When the neutral beryllium vacancy (VBe) (11-fold site) in Be₄B (tetraberyllium boride) (P4/nmm) (40-atom host supercell) is calculated with r2SCAN meta-GGA, the near-Fermi-level density of states (DOS, window half-width ≈ 0.4 eV) is 0.104 states/eV per atom.
When Ga substituting for In (site 5 of 8) in In8N5P3 (Pm) (1 in 16) is calculated with r2SCAN meta-GGA, the near-Fermi-level density of states (DOS, window half-width ≈ 0.4 eV) is 0.068 states/eV per atom.
We ran PBEsol+SOC on RhU₂C₂ (001) (I4/mmm) (film thickness 18.5 Å) (remark: doubtful) and found that its work function φ is 3.2 eV.
We ran HSE06 hybrid DFT on the (001) surface of ZrMnGe (I4/mmm) (13.5 Å film) and found that its computed energy band gap is 0.0 eV.
We ran HSE06 hybrid DFT on Co₃Ta (100) (I4/mmm) (film thickness 7.2 Å) (remark: doubtful: it includes the strain energy of another functional's geometry) and found that its specific surface energy is 2.0 J/m^2.
When Te substituting for Se in BeAg2SiSe4 (I-4) (1 in 16) is calculated with WC, the computed largest energy gap near the Fermi level is 1.207 eV and the computed energy gap between occupied and unoccupied states is 1.207 eV.
We ran DFT (PBEsol) on NiBa₂P (R3m) and found that its a-axis lattice constant is 4.090 angstrom, its c-axis lattice parameter is 25.65 angstrom, its density ρ is 4.884 g/cm3, its ⟨dNN⟩ is 2.752 angstrom and its shortest nearest-neighbor distance is 2.362 angstrom.
We ran DFT (PBEsol) on substitutional molybdenum on the tungsten site (MoW) in WBa₂O₅ (Pnma) (1-in-4 replacement) and found that its computed largest energy gap near the Fermi level is 2.435 eV and its computed energy gap between occupied and unoccupied states is 2.435 eV. Experimentally, undoped WBa2O5 (Pnma) has a band gap of 3.9 eV (powder, UV-vis diffuse reflectance).
We ran DFT (PBEsol) on Cu2FeSnS4 (I-42m) (remark: not the ground state) and found that its near-Fermi-level density of states (DOS, window half-width ≈ 0.2 eV) is 0.399 states/eV per atom, its DOS spin polarization near EF is -49.14 % and its max. atomic spin moment ms is 2.911 Bohr magnetons.
When substitutional lead on the tin site (PbSn) in Sn₂NiY₆ (P6̄2m) (1-in-6 replacement) is calculated with r2SCAN meta-GGA, the a-axis lattice constant is 8.530 angstrom, the c-axis lattice parameter is 3.916 angstrom, the average distance from the dopant site to its 11 nearest neighbors is 3.414 angstrom and the relative change in mean atomic volume is 0.338 %.
We ran OFR2 on Zn₅Zr₄Ca (101) (P4/mmm) (film thickness 9.9 Å) and found that its work function φ is 3.7 eV.
We ran MACE-MPA-0 (machine-learned potential) on CdZnAs₈ (P1̄) and found that its Debye temperature derived from elastic moduli is 208.4 K.
When GaCu₂Ni₃ (100) (Cmmm) (film thickness 3.7 Å) is calculated with HSEsol+SOC, the near-Fermi-level density of states (DOS, window half-width ≈ 0.2 eV) is 0.358 states/eV per atom.
When MoTaN (101) (P4/nmm) (film thickness 11.4 Å) is calculated with r2SCAN meta-GGA, the specific surface energy is 3.4 J/m^2.
When a neutral Mo-on-Hf antisite in HfZrMoIr (F-43m) (32-atom cell) is calculated with DFT (PBEsol), the near-Fermi-level density of states (DOS, window half-width ≈ 0.4 eV) is 0.697 states/eV per atom.
When substitutional manganese on the tungsten site (MnW) in 2H-tungsten disulfide (1-in-8 replacement) is calculated with PET-OMat-S+D3(BJ) (machine-learned potential), the substitution energy E_sub is 1.2 eV.